First-principles data

When AgCLu2Ru (P4/mmm) is calculated with SevenNet-0 (machine-learned potential) (remark: without LO-TO splitting), the highest phonon wavenumber at q = 0 (without LO–TO splitting) is 659 cm^-1.

We ran hybrid DFT (HSE06) on Ca2NiRh3 (R-3m) and found that its elastic tensor component C33 is 200.9 GPa, its elastic tensor component C44 is 49.68 GPa, its VRH Poisson's ratio is 0.308, its longitudinal sound speed in the polycrystalline material is 5.208 km/s, its transverse sound velocity v_t of the polycrystalline aggregate is 2.741 km/s and its elastic-constant Debye temperature T_D is 355.6 K.

When HfVAl2 (I4/mmm) is calculated with PET-MAD-S 1.6 (machine-learned potential) (remark: without LO-TO splitting), the highest phonon wavenumber at q = 0 (without LO–TO splitting) is 312 cm^-1.

We ran WC on InNi3 (P6_3/mmc) and found that its density of states N(E) averaged over approximately E_F ± 0.2 eV is 1.101 states/eV per atom, its spin polarization ratio near the Fermi energy is -40.87 % and its maximum spin magnetic moment on a single atom is 0.187 μ_B.

We ran DFT (r2SCAN) on half-Heusler BiPdSc (F-43m) and found that its ρ is 8.805 g cm⁻³, its average distance from each atom to its closest neighbor is 2.805 Å, its lattice parameter along the a axis is 6.478 Å and its average of the 4 shortest interatomic distances from the Sc site is 2.805 Å. Measurements on it find a = 6.427 Å (powder X-ray diffraction).

When ordered Cd0.25Zn0.75Se0.75Te0.25 (P3m1) is calculated with BEEF-vdW, the formation energy per atom is -0.6 eV per atom.

We ran DD-PBE0 on ordered Al0.4In0.2Ga0.4As (Cm) (-1.2% biaxial strain in the (010) plane) and found that its calculated smallest direct gap is 1.352 eV.

When MoNiRh (P6_3/mmc) (on the lattice of TaRhNi) is calculated with DFT (LDA), the net magnetic moment μ is 0.0 μB per atom.